Simulation summary

Formula & Space group & System & Functional & Remark & Result & experiment \\
\hline
CsBr₃ & #62 & (010) facet, 9.8 Å thick film & HISS+SOC & - & computed direct gap E_g,dir 3.671 eV & - \\
Cu₂HgSiS₃Se & #8 & (010) facet, 3.9 Å thick film & MS0 & - & computed direct gap E_g,dir 1.769 eV & - \\
K2TeSe3 & P21/c & (001) surface, 18.8 Å film & GAM & - & computed direct gap E_g,dir 1.832 eV & - \\
Pb₂CdO₂I₂ & #12 & 2D form, 2 layers thick & HISS & - & computed direct gap E_g,dir 3.494 eV; harmonic mean of the directional hole effective masses 0.958 m0 & - \\
Sc2Te3 & C2/m & (010) surface, 18.2 Å film & PBEsol & doubtful: the gap is so narrow that the bands may be crossed or inverted & computed direct gap E_g,dir 0.133 eV & - \\
AuGaS2 & Cc & - & HSE06 & - & computed direct gap E_g,dir 2.819 eV & - \\
ScPb₂BiO₆ & #14 & (010) facet, 8.8 Å thick film & HSE06 & - & computed direct gap E_g,dir 2.452 eV & - \\
Mg₂CdZnTe₄ & #160 & (112̄0) facet, 4.5 Å thick film & HSE06 & - & computed direct gap E_g,dir 3.286 eV & - \\
B4CO4 & I-4 & (110) surface, 8.1 Å film & HSE06 & - & computed direct gap E_g,dir 6.343 eV & - \\
Na₄OI₂ & #139 & (100) facet, 11.6 Å thick film & r²SCAN & - & computed direct gap E_g,dir 2.614 eV & - \\
ordered In₂S₁.₅Se₁.₅ & #5 & (100) facet, 4.9 Å thick film & PBEsol & - & computed direct gap E_g,dir 0.874 eV & - \\
Ta₃TeI₇ & #186 & 2D form, 1-layer-thick film & HSE06+D3(BJ) & - & computed direct gap E_g,dir 1.388 eV & - \\
ordered Si₀.₅Ge₀.₂₅Sn₀.₂₅ & #42 & (010) facet, H-terminated 19.4 Å slab & HSE06 & - & computed direct gap E_g,dir 1.026 eV & - \\
CdSe & #59 & (100) facet, 6.5 Å thick film & PBEsol & - & computed direct gap E_g,dir 1.498 eV & bulk CdSe (P63mc): band gap 1.7 eV (bulk) \\
chalcopyrite ZnGeN₂ & - & (110) facet, 4.8 Å thick film & HSEsol & - & computed direct gap E_g,dir 2.575 eV & bulk ZnGeN2 (Pna21): band gap 3.2 eV (powder, diffuse reflectance at room temperature) \\
CsBeF₃ & #19 & - & HSE06 & - & computed direct gap E_g,dir 9.004 eV & - \\
tetragonal BiOBr & #129 & 2D form, 2 layers thick & HSE06+D3 & - & computed direct gap E_g,dir 3.759 eV & bulk BiOBr (P4/nmm): smallest direct gap 3.0 eV (293 K, optical absorption) \\
NbCoGe & F-43m & (110) surface, 18.0 Å film & HSE06 & - & computed direct gap E_g,dir 0.349 eV & - \\
MgCdZn₂Te₄ & #160 & (112̄0) facet, 4.4 Å thick film & HSE06 & - & computed direct gap E_g,dir 3.186 eV & - \\
ordered RbCl₀.₂I₀.₈ & #71 & (100) facet, 10.0 Å thick film & HSE06 & - & computed direct gap E_g,dir 4.439 eV & - \\
IrSb₂ & #14 & (010) facet, 13.1 Å thick film & HSE06 & - & computed direct gap E_g,dir 0.553 eV & - \\
K2YO6I & Fm-3m & - & HSE12 & - & computed direct gap E_g,dir 5.005 eV & - \\
InAl₄As₄Sb & #160 & (112̄0) facet, 8.3 Å thick film & HSE06 & - & computed direct gap E_g,dir 1.933 eV & - \\
Cs₂BeO₂ & #12 & (010) facet, 5.9 Å thick film & HSEsol & - & computed direct gap E_g,dir 2.916 eV & - \\